Experiment gives WS2 (R3m) a volume of 17.74 Å³/atom (diffraction). At the LDA level, WS2 (R-3m) shows a mean atomic volume of 17 A^3/atom. At the PBEsol level, TaNb3AsBi3 (Pmm2) shows a mean atomic volume of 21 A^3/atom. At the r2SCAN-L level, Zr2TiAu (P4/mmm) (-0.8% biaxial strain in the (100) plane) shows a mean atomic volume of 20 A^3/atom. At the PET-OMat-S (machine-learned potential) level, Ba4Cd (I4/m) shows a mean atomic volume of 53 A^3/atom. In experiments on GaP (F-43m), the volume is 20.24 Å³/atom (diffraction). According to MS-B86bl, GaP has a mean atomic volume of 21 A^3/atom. When NbNi3 (Pmmn) is measured, the volume is 12.32 Å³/atom (diffraction). At the MACE-MPA-0 (machine-learned potential) level, NbNi3 (Fmmm, no. 69) shows a mean atomic volume of 13 A^3/atom. Experiment gives unstrained ZrC (Fm-3m) a volume of 12.98 Å³/atom (298 K, diffraction). At the MS2 level, rock-salt ZrC (Fm-3m) (+1.5% biaxial strain in the (110) plane) shows a mean atomic volume of 13 A^3/atom. According to revPBE0, BaSr2V2O8 (R3m, no. 160) has a mean atomic volume of 15 A^3/atom. At the MS2 level, Ge4SSeTe2 (R3m, no. 160) (at 6 GPa) shows a mean atomic volume of 21 A^3/atom. Experimentally, Ni3Fe (Pm-3m) has a volume of 11.14 Å³/atom (diffraction). According to HSE06, L12 Ni3Fe (Pm-3m) has a mean atomic volume of 11 A^3/atom. According to vdW-DF3-opt2, TiSSe (P-3m1, no. 164) has a mean atomic volume of 20 A^3/atom. At the MACE-MPA-0+D3(BJ) (machine-learned potential) level, MgCd2WO6 (R3) (at 10 GPa) shows a mean atomic volume of 11 A^3/atom.